First-principles data

r2SCAN+SOC run on Ba2LaRuO6 (barium lanthanum ruthenium oxide) (R-3), (0001) in-plane biaxial strain of +1.5% (remark: not the ground state) finished: largest local spin magnetic moment μ_spin = 2.084 μ_B, maximum absolute m_orb over all atomic sites = 0.024 μ_B [lab value: unstrained Ba2LaRuO6 (P-1): ordered moment 1.96 μB (powder, for Ru, neutron diffraction)]
r2SCAN+rVV10 run on PbSc2RuO6 (lead scandium ruthenium oxide) (R3), (0001) in-plane biaxial strain of +1% finished: largest local spin magnetic moment μ_spin = 1.278 μ_B, strain energy per atom = 1.937 meV/atom, average in-plane stress (tensile positive) = 2.580 GPa
r2SCAN+rVV10 run on Sc-Co compound ScCo (Pm-3m) finished: largest local spin magnetic moment μ_spin = 1.045 μ_B
HSE12s run on VGaF6 (vanadium gallium fluoride) (R-3), (0001) in-plane biaxial strain of +2.25% finished: largest local spin magnetic moment μ_spin = 1.679 μ_B, strain energy per atom = 1.541 meV/atom, average in-plane stress (tensile positive) = 0.862 GPa
TASK run on hexagonal gadolinia, shear strain of +1.12% between the [1-100] and [0001] directions finished: largest local spin magnetic moment μ_spin = 6.746 μ_B
optB88-vdW run on Fr2MoAgI6 (francium molybdenum silver iodide) (Fm-3m) finished: largest local spin magnetic moment μ_spin = 2.522 μ_B
HSE06+D3(BJ) run on CuSiSO2 (Pmc2_1), pressure: 2 GPa finished: largest local spin magnetic moment μ_spin = 0.561 μ_B
HISS run on Ce2TiAlO6 (R-3) finished: largest local spin magnetic moment μ_spin = 0.950 μ_B
rVV10 run on AuO2F6 (P-1), pressure: 1 GPa finished: largest local spin magnetic moment μ_spin = 0.322 μ_B
HLE17 run on VWTaO6 (vanadium tungsten tantalum oxide) (P4_2nm) (remark: not the ground state; doubtful: differences from other cells or methods may come from unequal k-meshes, smearings or other settings) finished: largest local spin magnetic moment μ_spin = 2.417 μ_B
r²SCAN run on FeInB2O6 (R-3), uniaxial [11-20] strain of -1% (remark: not the ground state) finished: largest local spin magnetic moment μ_spin = 4.128 μ_B, strain energy per atom = 0.826 meV/atom, σ (uniaxial, tension positive) = -2.719 GPa
PBEsol run on NdTeF (Cmme) finished: largest local spin magnetic moment μ_spin = 3.018 μ_B